Calculated properties

Within PBEsol+D3(BJ)-ATM, lithium hydroxide in P4/nmm (-2.4% [110] uniaxial strain, lateral dimensions fixed) is found to have an ε(0) of 9.6. An isolated sheet of ZrTe2I2 was studied in r2SCAN+SOC, where its conduction band minimum below the vacuum level equals 4.29 eV. Within DFT (PBEsol), tantalum arsenide in I41md ((110) plane strained biaxially by +1.5%) is found to have an E_strain of 9.808 meV/atom and an average in-plane stress (tensile positive) of 6.055 GPa. Within rSCAN, AgB3P3 in Pm is found to have a computed electronic band gap of 0.00 eV. KInSe2 in I-42d was studied in DFT (PBEsol) (remark: doubtful: it includes the strain energy of another functional's geometry), where its E_form equals -0.82 eV per atom. Within PW91, Y4Pd4AlBi in P4/m (-1.5% [100] uniaxial strain) is found to have a mean atomic volume of 22.2 Å³ per atom. Within DFT (PBE), Ga2AlN2P in P3m1 ((0001) plane strained biaxially by -1.5%) is found to have a unit-cell edge length a of 3.348 angstrom, a cell length c of 17.05 angstrom, a density ρ of 4.524 g cm⁻³, an average nearest-neighbour interatomic distance of 2.018 angstrom, a minimum first-shell coordination distance d_min of Al of 1.911 angstrom and a longest center-to-vertex distance in the Al coordination polyhedron of 1.997 angstrom. Within DFT (PBEsol), Nb2Cr2CN in P4mm ((001) plane strained biaxially by -1.5%) is found to have a mean atomic volume of 10.9 Å³ per atom. ordered In0.125Ga0.875Se in P3m1 was studied in RPBE+D3, where its computed smallest valence-to-conduction band gap at the same k-point equals 0.932 eV. Sr2TiRuO6 in P4/mmm (at 1.5 GPa) was studied in AM05, where its magnetic moment equals 0.03 μ_B/atom. TaNbCo6 in P4/mmm was studied in DFT (PBE), where its mean atomic volume equals 12.0 Å³ per atom. Within DFT (PBE), Ga2CO in P3m1 (remark: without LO-TO splitting) is found to have a highest phonon wavenumber at q = 0 (without LO–TO splitting) of 637 1/cm. Within PBE+D3(BJ), rhombohedral antimony triiodide is found to have a frequency of the lowest Γ-point optical mode (negative values denote imaginary frequencies) of 36.30 1/cm, an average high-frequency dielectric constant of 7.581, a mean long-wavelength refractive index of 2.753 and a signed birefringence (n_ε − n_ω) of -0.338. Measurements on it find an electronic permittivity of 4.4 (along c), a refractive index of 2.78 (at 589 nm, 298 K) and a size of the birefringence of 0.46 (single crystal, at 700 nm, 295 K, uniaxial negative). Within PET-OMat-S (machine-learned potential), Ir3PdGeSi3 in Pm is found to have a mean atomic volume of 15.1 Å³ per atom. Within PET-OMAD-S (machine-learned potential), ordered Ta0.25Nb0.75C in P-6m2 (remark: without LO-TO splitting) is found to have a highest phonon wavenumber at q = 0 (without LO–TO splitting) of 660 1/cm. LaSb2As3 in P-6m2 ((10-10) plane strained biaxially by -0.75%) was studied in r2SCAN meta-GGA, where its density of electronic states g(E) within roughly 0.2 eV on either side of the Fermi level equals 0.295 states/eV per atom, its E_strain equals 1.071 meV/atom and its average in-plane stress (tensile positive) equals -0.783 GPa.